Within LAK, BaSn2S5 (space group Pccn) is found to have a volume of 27 Å³/atom. Experimentally, it has a volume of 25.21 Å³/atom (293 K, diffraction). Within SCAN, hexagonal lanthanum oxysulfide is found to have a volume of 20 Å³/atom. As measured, it has a volume of 19.70 Å³/atom (diffraction). Within DFT-PBE, Cs2ZnSn3Se8 (space group P212121) (remark: it relaxed far from the starting structure) is found to have a volume of 37 Å³/atom. Measurements on it find a volume of 32.44 Å³/atom (293 K, diffraction). Ti3GeC2 (space group P63/mmc) was studied in RPBE, where its volume equals 13 Å³/atom. Within DFT-PBEsol, Cu3Au-type ScPt3 is found to have a volume of 15 Å³/atom. In the lab, ScPt3 (Pm-3m) shows a volume of 15.50 Å³/atom (diffraction). Re2O7 (space group P212121) was studied in revPBE+D3 (remark: D3 may have made this false), where its volume equals 15 Å³/atom. Experimentally, it has a volume of 14.38 Å³/atom (diffraction). Within vdW-DF2, rutile iron(II) fluoride is found to have a volume of 13 Å³/atom. As measured, FeF2 (P42/mnm) has a volume of 12.17 Å³/atom (diffraction). Pb2V2O5(SeO3)2 (space group P-1) was studied in AM05, where its volume equals 14 Å³/atom. As measured, it has a volume of 14.04 Å³/atom (293 K, diffraction). Within MS2, cerium tetraboride (space group P4/mbm) is found to have a volume of 10 Å³/atom. Measurements on CeB4 (P4/mbm) find a volume of 10.64 Å³/atom (diffraction). rock-salt europium monoxide was studied in B3LYP, where its volume equals 17 Å³/atom. As measured, it has a volume of 17.01 Å³/atom (diffraction). zircon-type LuPO4 (space group I41/amd) was studied in vdW-DF-cx, where its volume equals 11 Å³/atom. When it is measured, the volume is 11.44 Å³/atom (298 K, diffraction). chalcopyrite copper aluminum diselenide was studied in MS2, where its volume equals 21 Å³/atom. Experimentally, it has a volume of 21.54 Å³/atom (diffraction).